Simulation summary

formula, symmetry, case, functional, remark, result, experimental value
Hf1 O5 W1, Pm, under +3.6% shear between [010] and [001], HSE06@PBE, -, calculated lowest direct bandgap 3.499 eV, -
HfCoNi2Si4, Pm, -, PBE, -, formation energy per atom -0.45 eV atom⁻¹, -
Au2 Bi1 Ga1 O4, P3̄m1, -, HSE06@PBE, -, calculated lowest direct bandgap 1.776 eV, -
Co3 Fe2 O6, Pnnm, -, r2SCAN, -, maximum site-projected spin moment 3.910 μB, -
La5 Sn3, P6₃/mcm, -, PET-OMAD-S (machine-learned potential), doubtful: it relaxed to a cell whose proportions differ from the given one's by over 8%, formation energy per atom -0.70 eV atom⁻¹, -
Hg1 Mo1 Ta2, Fm3̄m, -, PBEsol, without LO-TO splitting, top zone-centre optical mode 188 cm⁻¹, -
Al2 K1 Na1 Te4, I422, -, PET-OMAD-S (machine-learned potential), -, wavenumber of the lowest-lying optical phonon at the Brillouin zone centre (negative if imaginary) 50.89 cm⁻¹, -
Hf2 K1 O6 Y1, P4/mmm, -, r2SCAN, -, hole effective mass (harmonic mean over directions) 1.574 m0, -
ordered Ge₀.₈₇₅Sn₀.₁₂₅, P3m1, -, PBE, -, formation energy per atom 0.04 eV atom⁻¹, -
HfVSe4, Pc, -0.75% biaxial strain in the (001) plane, LDA, -, net spin moment 0.17 μB per atom, -
F4 Na1 Tl1, R3̄m, -, PBE, -, formation energy per atom -2.25 eV atom⁻¹, -
Ag, Im3̄m, -, TPSS, -, average DOS within approximately ±0.2 eV of the Fermi level 0.270 states/eV per atom; Fermi velocity averaged over the Fermi surface 14.00 10⁵ m/s, -
B8 La1 Th1 W2, Amm2, (001) in-plane biaxial strain of -1.5%, SevenNet-0 (machine-learned potential), -, average volume per atom 11.3 A^3/atom, -
Al1 Ga1 O4 Zn1, Imma, -, PBEsol, -, longest center-to-vertex distance in the Ga coordination polyhedron 2.001 Å, -
2H-WSe2, P63/mmc, +2% uniaxial strain along [1-100], HSE06@PBE, -, calculated VBM–CBM gap 1.24 eV, unstrained WSe2 (P63/mmc): band gap 1.2 eV (indirect)
As1 B4 N3, Imm2, using the B₄N₃P cell parameters, PBE+D3, -, average DOS within approximately ±0.2 eV of the Fermi level 0.050 states/eV per atom, -
ordered CdSe₀.₅Te₀.₅, P4̄m2, -, r2SCAN, -, average volume per atom 32.0 A^3/atom, -
Al1 Co1, R3̄m, -, PBEsol, -, cell parameter a 2.682 Å; lattice parameter c 11.51 Å; calculated density 5.970 g/cm3; average nearest-neighbour interatomic distance 2.465 Å; shortest Al nearest-neighbour distance 2.465 Å; longest center-to-vertex distance in the Al coordination polyhedron 2.682 Å, "Al1 Co1 (B2, Pm-3m): density 6.14 g/cm³ (from lattice parameters)"
As4 Ga8 N1 P3, R3m, (0001) in-plane biaxial strain of +0.75%, MACE-MPA-0 (machine-learned potential), -, strain energy per atom 1.108 meV per atom; avg. in-plane stress (+ = tension) 1.123 GPa, -
LiSn3O4, Cmmm, at 20 GPa, PBE, -, cell parameter a 6.630 Å; cell parameter along the b axis 9.013 Å; lattice parameter c 3.299 Å; calculated density 7.194 g/cm3; average nearest-neighbour interatomic distance 2.192 Å; average nearest-neighbor distance at the 6-coordinate Sn site 2.369 Å, -
TaNbCo4, P-3m1, +2% biaxial strain in the (0001) plane, PW91, -, net spin moment 0.37 μB per atom, -
MgZnSiGeO6, R3, "+1% uniaxial strain along [0001], other dimensions held", RPBE, -, electron band mass 0.32 m0, -
ordered Ti₀.₅Hf₀.₅O₂, F4̄3m, (001) in-plane biaxial strain of +0.5%, LDA, -, average volume per atom 26.4 A^3/atom, -
Hf2SSe3, P3m1, -, PBE+D3(BJ), -, average volume per atom 23.5 A^3/atom, -
Ca1 Mn1 Si1, P4/nmm, -, r2SCAN, -, average DOS within approximately ±0.2 eV of the Fermi level 0.669 states/eV per atom; spin polarisation of the electronic states near the Fermi level -46.23 %; maximum site-projected spin moment 2.490 μB, "ordered moment 2.84 μB (powder, for Mn, neutron diffraction)"
Al1 Ba1 Ge1, P6̄m2, (0001) in-plane biaxial strain of +1.5%, r2SCAN, -, average DOS within approximately ±0.2 eV of the Fermi level 0.485 states/eV per atom; Fermi velocity averaged over the Fermi surface 4.913 10⁵ m/s; strain energy per atom 4.507 meV per atom; avg. in-plane stress (+ = tension) 1.751 GPa, -
Ge1 O6 Si2, C222, (100) in-plane biaxial strain of +2.4%, GLLB-SC, doubtful, hole effective mass (harmonic mean over directions) 2.923 m0, -
La1 Lu1 O3, P3m1, -, HSE06@PBE, -, calculated lowest direct bandgap 6.504 eV, "La1 Lu1 O3 (Pnma): optical gap 5.6 eV (at an unstated temperature, on a single crystal)"
SnCdO2, P4mm, -, PBE+D3(BJ), -, electron band mass 0.37 m0, -
ordered Mg₀.₅Zn₀.₅O, P3m1, (0001) in-plane biaxial strain of +1.5%, mBJ, -, hole effective mass (harmonic mean over directions) 1.532 m0, -
Hf1 Se2 Sn1 Te2, C2, -, PBE, -, elastic-constant Debye temperature TD 95.55 K, -
Al7 Sn1, P4/mmm, -, optB86b-vdW, -, calculated VBM–CBM gap 0.00 eV, -